With PBEsol, we obtain for CoAg3Cu4 in R3m, no. 160 a length of lattice vector a of 2.679 Å and a unit-cell parameter c of 51.69 Å.

Calculations on Ca substituting for Ba (site 1 of 2) in Ba3Hf2InO9 in P-3m1 (1 in 6) with r2SCAN yield a length of lattice vector a of 5.903 Å, a unit-cell parameter c of 7.264 Å and a relative change in volume per atom of -1.795 %.

Calculations on PtPd5Ag4 in P4/mmm, no. 123 with r2SCAN yield a length of lattice vector a of 2.803 Å, a unit-cell parameter c of 20.12 Å, a ρ of 12.18 g/cm³, a ⟨dNN⟩ of 2.793 Å and a minimum interatomic distance of 2.770 Å.

With r2SCAN, we obtain for a phosphorus-on-nitrogen substitution (site 1 of 4) in HfNbCN in P4mm, no. 99 (dopant: P, 12.5%) a length of lattice vector a of 3.183 Å, a unit-cell parameter c of 19.54 Å, an average distance from the dopant site to its 6 nearest neighbors of 2.683 Å and a relative change in volume per atom of 7.410 %.

Calculations on ScPd12Sn3 in P4/mmm, no. 123 with r2SCAN yield a length of lattice vector a of 4.006 Å and a unit-cell parameter c of 15.97 Å.

With r2SCAN, we obtain for a silicon-on-nitrogen substitution in Sr2H3NO6 in P-62m, no. 189 (dopant: Si, 16.7%) a length of lattice vector a of 6.606 Å, a unit-cell parameter c of 3.589 Å, an average distance from the dopant site to its 3 nearest neighbors of 1.558 Å and a relative change in volume per atom of 1.230 %.

With r2SCAN, we obtain for Ga substituting for In (3-fold site) in Ba3In5 in P63/mmc (1 in 20) a length of lattice vector a of 6.371 Å, a unit-cell parameter c of 15.40 Å, an average distance from the dopant site to its 3 nearest neighbors of 2.880 Å and a relative change in volume per atom of -0.866 %.

With r²SCAN+rVV10, we obtain for Ge3Se2Te in P3m1, no. 156 a length of lattice vector a of 4.003 Å and a unit-cell parameter c of 10.56 Å.

With r²SCAN+D3(BJ), we obtain for W2Mo3S5Se5 in Cm, no. 8 a length of lattice vector a of 12.89 Å, a lattice parameter b of 3.235 Å, a unit-cell parameter c of 14.54 Å, a ρ of 6.962 g/cm³, a ⟨dNN⟩ of 2.440 Å and a conventional unit-cell parameter β of 107.7 °.

With PBEsol, we obtain for Te substituting for As (site 1 of 3) in Ga8PAs7 in R3 (1 in 14) a length of lattice vector a of 9.793 Å, a unit-cell parameter c of 12.04 Å, an average distance from the dopant site to its 4 nearest neighbors of 2.719 Å and a relative change in volume per atom of 2.088 %.

Calculations on a gallium-on-platinum substitution (next to 6 Te) in Pt2Te3 in R-3m, no. 166 (dopant: Ga, 6.25%) with r2SCAN yield a length of lattice vector a of 4.016 Å, a unit-cell parameter c of 53.74 Å, an average distance from the dopant site to its 6 nearest neighbors of 2.793 Å and a relative change in volume per atom of 0.922 %.

With r2SCAN, we obtain for a nitrogen-on-carbon substitution (next to 3 Hf and 3 W) in HfWNbC3 in P3m1, no. 156 (dopant: N, 8.33%) a length of lattice vector a of 3.169 Å, a unit-cell parameter c of 7.778 Å, an average distance from the dopant site to its 6 nearest neighbors of 2.322 Å and a relative change in volume per atom of 0.013 %.

With r2SCAN, we obtain for TaPd8 in I4/mmm, no. 139 a length of lattice vector a of 8.289 Å, a unit-cell parameter c of 3.937 Å, a ρ of 12.67 g/cm³, a ⟨dNN⟩ of 2.719 Å and a minimum interatomic distance of 2.709 Å.

Calculations on ZrTiTa2N4 in Pmm2, no. 25 (with -1% equibiaxial strain parallel to (001) in the ordered crystal's frame) with PBEsol yield a length of lattice vector a of 2.962 Å, a lattice parameter b of 5.356 Å and a unit-cell parameter c of 5.236 Å.

With r²SCAN+rVV10, we obtain for In substituting for Mo (site 1 of 2) in Mo2VSnS8 in P3m1 (1 in 6) a length of lattice vector a of 3.331 Å, a unit-cell parameter c of 24.46 Å, an average distance from the dopant site to its 6 nearest neighbors of 2.640 Å and a relative change in volume per atom of 2.549 %.

With r2SCAN, we obtain for Fe3Al2Si3 in P-1, no. 2 a length of lattice vector a of 4.561 Å, a lattice parameter b of 6.267 Å and a unit-cell parameter c of 7.391 Å. As measured, it has a = 4.651, b = 6.326, c = 7.499 Å (X-ray diffraction, on the paper's own axes).

Calculations on a hafnium-on-tantalum substitution (site 1 of 2) in Bi4Ta2O11 in P-1, no. 2 (1 of 4 replaced) with HSE06 yield a length of lattice vector a of 6.631 Å, a lattice parameter b of 7.666 Å, a unit-cell parameter c of 9.945 Å, an average distance from the dopant site to its 6 nearest neighbors of 2.083 Å and a relative change in volume per atom of -0.486 %.

Calculations on La2RhPt3Si4 in P-4m2, no. 115 with r2SCAN yield a length of lattice vector a of 4.250 Å and a unit-cell parameter c of 9.994 Å.

With r2SCAN, we obtain for V4C2Si in Cmcm, no. 63 a length of lattice vector a of 3.037 Å, a lattice parameter b of 9.732 Å and a unit-cell parameter c of 10.29 Å.

Calculations on Ba2Ag2SeTeF2 in P4mm, no. 99 with r2SCAN yield a length of lattice vector a of 4.448 Å and a unit-cell parameter c of 9.616 Å.

With PBEsol, we obtain for a platinum-on-copper substitution in ScAgCuIn in F-43m, no. 216 (1 of 8 replaced) a length of lattice vector a of 6.525 Å, an average distance from the dopant site to its 8 nearest neighbors of 2.834 Å and a relative change in volume per atom of 0.529 %.

Calculations on a zinc-on-aluminum substitution in Al2Te3 in I41md, no. 109 (1 of 12 replaced) with r2SCAN yield a length of lattice vector a of 7.708 Å, a unit-cell parameter c of 12.03 Å, an average distance from the dopant site to its 4 nearest neighbors of 2.678 Å and a relative change in volume per atom of -0.555 %.

With HSE06, we obtain for a cerium-on-titanium substitution in tetragonal PbTiO3 in P4mm, no. 99 (dopant: Ce, 12.5%) a length of lattice vector a of 3.851 Å, a unit-cell parameter c of 4.750 Å, an average distance from the dopant site to its 5 nearest neighbors of 2.169 Å and a relative change in volume per atom of 3.777 %.

Calculations on an iron-on-palladium substitution (next to 4 Pd, 3 Zn and 4 Zr) in Zr2Pd4ZnAl in P-3m1, no. 164 (1 of 16 replaced) with r2SCAN yield a length of lattice vector a of 4.261 Å, a unit-cell parameter c of 8.577 Å, an average distance from the dopant site to its 11 nearest neighbors of 2.702 Å and a relative change in volume per atom of -0.897 %.